r2SCAN+rVV10 gives CsAgYCl5 (cesium silver yttrium chloride) (C2/c, monoclinic) an average electron effective mass of 0.68 m0.
DFT-r2SCAN gives Sc2SeO6 (P321) an average electron effective mass of 1.00 m0.
DFT-r2SCAN predicts that rhombohedral neodymium oxyfluoride (R-3m, rhombohedral) has an average electron effective mass of 1.20 m0.
DFT-r2SCAN gives BaCuGaF6 (barium copper gallium fluoride) (C2, monoclinic) an average electron effective mass of 0.66 m0.
DFT-r2SCAN predicts that LiCr2PaO8 (lithium chromium protactinium oxide) (I-4m2, tetragonal) has an average electron effective mass of 3.20 m0.
DFT-r2SCAN predicts that TiSi2O6 (C2/c) has an average electron effective mass of 12.00 m0.
DFT-r2SCAN gives RbTlRhF6 (rubidium thallium rhodium fluoride) (P312, trigonal) an average electron effective mass of 25.00 m0.
DFT-r2SCAN gives Ba(PF6)F (P-1, triclinic) an average electron effective mass of 0.63 m0.
DFT-r2SCAN predicts that Zn3InGaO6 (zinc indium gallium oxide) (R3m, rhombohedral) has an average electron effective mass of 0.23 m0. When Zn3InGaO6 (R-3m) is measured, the electron mass is 0.2 m_e (Seebeck coefficient against carrier density).
r2SCAN+U predicts that MnGeO4 (I4_1md, tetragonal) has an average electron effective mass of 1.00 m0.
DFT-r2SCAN gives NaLi2NpO4 (sodium lithium neptunium oxide) (Cm, monoclinic) an average electron effective mass of 5.20 m0.
r2SCAN+rVV10 predicts that ZnMnIn4S8 (zinc manganese indium sulfide) (Cm, monoclinic) has an average electron effective mass of 0.22 m0.
DFT-r2SCAN gives LiAg5F8 (lithium silver fluoride) (C2, monoclinic) an average electron effective mass of 9.10 m0.
DFT-r2SCAN predicts that double perovskite LiSr2ReO6 (Fm-3m, cubic) has an average electron effective mass of 1.00 m0.
DFT-r2SCAN gives Zn2HfF8 (C2/m) an average electron effective mass of 0.60 m0.
r2SCAN+rVV10 gives Rb2CdZnCl6 (rubidium cadmium zinc chloride) (R-3, rhombohedral) an average electron effective mass of 0.30 m0.